[GLLB-SC] Cl (I-43m, no. 217): hole mass (harmonic mean over directions) = 3.508 m_e
[r2SCAN] Y2MnZrS6 (R3, no. 146), spins parallel: magnetic moment = 0.50 μB per atom
[r2SCAN] HgInAsS (R3m, no. 160): elastic constant C44 = 19.77 GPa, Poisson's ratio (Hill average) = 0.326, longitudinal speed of sound in a polycrystal = 3.671 km/s, transverse speed of sound in a polycrystal = 1.864 km/s, elastic Debye temperature = 206.2 K
[PET-OMat-S (machine-learned potential)] Pd7Sb (Fm-3m): bulk modulus = 149 GPa
[HSE06] Mo5Cu (C2/m, no. 12): calculated band gap = 0.00 eV
[r2SCAN] HfSSe, sheet, on the lattice of TaSSe: electron affinity = 5.59 eV
[PBEsol] TlPbGeO3F (P-6m2): calculated band gap = 2.13 eV
[HSE06] Al3PtAu2 (P4/mmm, no. 123): lowest optical phonon at the zone centre (negative if imaginary) = 32.22 cm⁻¹
[r²SCAN+D3(BJ)] TiPtO4 (P2/m, no. 10): median energy of the optical transitions = 4.786 eV, energy relative to the Imm2 structure = -7.84 meV/atom
[HSE06] NaLi2Rh3S6 (R-3, no. 148): calculated band gap = 2.11 eV
[TASK] rutile SnO2 (P42/mnm, no. 136), +1.6% uniaxial strain along [110], other dimensions held: calculated smallest direct gap = 2.598 eV; vs lab value: unstrained SnO2 (rutile, P42/mnm): band gap = 3.6 eV (single crystal)
[PET-OMat-S (machine-learned potential)] Au2Pb3 (P63/mmc, no. 194): volume = 27.9 Å³ per atom
[PET-OMat-S (machine-learned potential)] ZnHfO3 (R-3): shear modulus (Hill average) = 29.24 GPa, Young's modulus (Hill average) = 82.47 GPa, elastic constant C11 = 284.4 GPa, elastic constant C12 = 153.5 GPa, elastic constant C13 = 83.78 GPa, elastic constant C33 = 205.8 GPa
[PET-OMAD-S (machine-learned potential)] Cu2HgSnS3Se (Cm, no. 8): formation energy = -0.31 eV per atom
[HSE06] zircon LuVO4, -3% biaxial strain in the (001) plane: lattice constant a = 6.842 Å, lattice constant c = 6.348 Å, density = 6.481 g/cm³, mean distance to the nearest neighbour = 1.773 Å, shortest distance from O to its first shell of neighbours = 1.689 Å, longest distance from O to its first shell of neighbours = 1.689 Å; vs lab value: unstrained LuVO4 (I41/amd): a = 7.024, c = 6.229 Å (single crystal, 296 K, single-crystal XRD); unstrained LuVO4 (zircon type, I41/amd): density = 6.23 g/cm³
[MACE-MPA-0 (machine-learned potential)] Ni2MnSb (Pm-3m, no. 221), -3.6% biaxial strain in the (001) plane: energy relative to the unstrained cell = 11.68 meV/atom, mean in-plane stress, positive in tension = -3.615 GPa
[r2SCAN] HfRu2Cu (P4/mmm, no. 123), at 8 GPa: density of states within about 0.2 eV of the Fermi level = 1.015 states/eV per atom, mean Fermi velocity = 3.679 10⁵ m/s
[PBEsol] ScPb2TaO6 (P4/mmm), at 4 GPa: volume = 13.0 Å³ per atom
[r2SCAN] Zr2NbSi2 (P4/mbm, no. 127), -2.4% uniaxial strain along [110]: density of states within about 0.2 eV of the Fermi level = 0.387 states/eV per atom, energy relative to the unstrained cell = 8.970 meV/atom, uniaxial stress, positive in tension = -6.624 GPa
[rVV10] C16H22O8 (P-1), at 3 GPa (remark: without LO-TO splitting): highest zone-center phonon = 3105 cm⁻¹
[MGGAC] NbIrGa5 (P4/mmm, no. 123): density of states within about 0.2 eV of the Fermi level = 0.461 states/eV per atom
[LDA (VWN)] gamma-MoNi3: density of states within about 0.2 eV of the Fermi level = 0.778 states/eV per atom
[PBEsol] InGa2NAs2 (P3m1): volume = 20.4 Å³ per atom
[PBEsol] TaNbWMo (F-43m, no. 216), +2.25% uniaxial strain along [001]: volume = 16.5 Å³ per atom
[PBEsol] Rb4CsI5 (Immm): calculated band gap = 3.79 eV
[HSE06+D3] C5H5FIN (P21/m, no. 11), at 1.5 GPa: calculated band gap = 2.99 eV
[r2SCAN] Al3Cu4 (I4/mmm, no. 139), -0.5% uniaxial strain along [001]: volume = 12.8 Å³ per atom
[PBEsol+D3] SrCuTeF (P4/nmm): formation energy = -1.91 eV per atom
[LDA] Sr2ZrPtO6 (I4/m, no. 87) (remark: doubtful: it includes the strain energy of another functional's geometry): formation energy = -2.83 eV per atom
[mBEEF] high-pressure clinoenstatite (MgSiO3) (C2/c, no. 15), +1% biaxial strain in the (100) plane: onset of strong absorption (10 per μm) = 7.532 eV, reflectance at 589 nm = 5.788 %, refractive index at 589 nm = 1.634, extinction coefficient at 589 nm = 0.000, refractive index at 193 nm = 1.841, extinction coefficient at 193 nm = 0.027; vs lab value: unstrained MgSiO3 (clinoenstatite): refractive index = 1.66 (at 589 nm, single listed index)
[r2SCAN] CdCl2, two-dimensional crystal: electron affinity = 3.74 eV
[PBEsol] TiRu3Al5 (Imm2, no. 44): formation energy = -0.29 eV per atom